With r2SCAN+SOC, we obtain for BiAu$_4$Sr$_4$Sb [P4/m] a mean atomic volume of 28 Å³/atom. Calculations on TaSrNO$_2$ [Pmc2$_1$] with MACE-MPA-0 (machine-learned potential) yield a mean atomic volume of 14 Å³/atom. Calculations on SrAs$_2$S$_4$ [P1] with MACE-MPA-0 (machine-learned potential) yield a mean atomic volume of 27 Å³/atom. Calculations on Sn$_2$Ag$_3$Cu$_3$ [Pmm2] with DFT (PBEsol) yield a mean atomic volume of 16 Å³/atom. As measured, CuAu (P4/mmm) has a volume of 14.39 Å³/atom (diffraction). With DFT (PBEsol), we obtain for CuAu [I4$_1$/amd] a mean atomic volume of 14 Å³/atom. Calculations on HfTa2NbN4 [P3m1] with DFT (PBEsol) yield a mean atomic volume of 11 Å³/atom. With r2SCAN meta-GGA, we obtain for Rb2RuCl4Br2 [I4/mmm] a mean atomic volume of 29 Å³/atom. Experimentally, ZnAs2 (P21/c) has a volume of 23.29 Å³/atom (diffraction). With r2SCAN meta-GGA, we obtain for ZnAs$_2$ [Pna2$_1$] a mean atomic volume of 23 Å³/atom. Calculations on TaRu3 [Pm-3m] with HSE06 hybrid DFT yield a mean atomic volume of 14 Å³/atom. Calculations on Pt$_4$Pd$_4$SiGe$_3$ [I4mm] with SOGGA yield a mean atomic volume of 15 Å³/atom. With SevenNet-0 (machine-learned potential), we obtain for ilmenite SnCdO$_3$ a mean atomic volume of 14 Å³/atom. With SevenNet-l3i5 (machine-learned potential), we obtain for CuNiYMg [F$\bar{4}$3m] a mean atomic volume of 18 Å³/atom. With r2SCAN meta-GGA, we obtain for HfGe [Fm$\bar{3}$m] a mean atomic volume of 20 Å³/atom. Calculations on NiCoRu$_6$Mo$_4$ [Cm] with DFT (PBEsol) yield a mean atomic volume of 14 Å³/atom. Experiment gives PtV (P4/mmm) a volume of 14.08 Å³/atom (diffraction). Calculations on PtV [P4/mmm] with PET-OMat-S (machine-learned potential) yield a mean atomic volume of 14 Å³/atom. With r2SCAN meta-GGA, we obtain for IrPdW$_6$ [Pm$\bar{3}$] a mean atomic volume of 16 Å³/atom. Calculations on Al$_5$Rh$_6$Ti [Cmmm] with PET-MAD-S 1.6 (machine-learned potential) yield a mean atomic volume of 14 Å³/atom. Calculations on BiPb$_2$ScO$_6$ [P2$_1$/c] with MACE-MPA-0 (machine-learned potential) yield a mean atomic volume of 15 Å³/atom. Calculations on ordered Hf$_{0.75}$Zr$_{0.25}$N [C2/c] with r2SCAN meta-GGA yield a mean atomic volume of 12 Å³/atom. Calculations on Ir7Rh3 [C2/m] with PET-OMat-S (machine-learned potential) yield a mean atomic volume of 14 Å³/atom. Calculations on Al$_2$MoNb [P4mm] with r2SCAN+SOC yield a mean atomic volume of 16 Å³/atom. With r2SCAN meta-GGA, we obtain for Sc$_4$Fe$_2$SiGe$_3$ [Cm] a mean atomic volume of 17 Å³/atom. Calculations on CdHgS2 [R-3m] with r2SCAN meta-GGA yield a mean atomic volume of 27 Å³/atom. With rVV10, we obtain for PtSn$_2$TaSe$_8$ [Pm] a mean atomic volume of 26 Å³/atom.